[HSE06] Sr4Cu4BiSb3 (space group No. 44): calculated band gap E_g = 0.45 eV
[vdW-DF2] wurtzite CdSe (space group No. 186), (10-10) facet, 14.9 Å thin film: calculated band gap E_g = 1.05 eV; vs measured: bulk CdSe (α, P63mc): band gap = 1.74 eV (298 K)
[r2SCAN+SOC] Zr5Ti4Ir4 (space group I4/m): calculated band gap E_g = 0.00 eV
[LDA] Sc3IrGa2Al3, (10-10) film, slab thickness of about 12 Å, indexed in the ordered cell, Ga atoms nearest the surface replaced with Sn: calculated band gap E_g = 0.00 eV
[HISS+SOC] TeAsI (space group No. 11), sheet, 2-layer stack: calculated band gap E_g = 1.52 eV
[HSE06] CdZn3Se3Te (space group No. 156), (11-20) facet, 8.2 Å thin film: calculated band gap E_g = 2.51 eV
[HSE06] SrCrF6 (space group No. 166), (11-20) facet, 10.7 Å thin film (remark: doubtful): calculated band gap E_g = 2.35 eV
[r2SCAN] Cs4TeHI (space group I4mm), (100) surface, 8.5 Å film: calculated band gap E_g = 1.23 eV
[TPSS] Cd5Se3Te2 (space group No. 44): calculated band gap E_g = 0.49 eV; vs measured: CdSe0.6Te0.4 (hexagonal, P63mc): band gap = 1.55 eV (film, optical absorption)
[HSE06] Sr2Sn3O8 (space group C2/m): calculated band gap E_g = 4.15 eV
[HSE06] SrMg2H6 (space group P-31m), (11-20) surface, 10.2 Å film (remark: doubtful: the cells may differ in a second way, such as a distortion that only some of them made, so their differences needn't come from the stated change): calculated band gap E_g = 3.97 eV
[HSE06] GaAs (space group No. 136), (100) facet, 10.4 Å thin film: calculated band gap E_g = 1.63 eV; vs measured: bulk GaAs (F-43m): band gap = 1.35 eV (direct)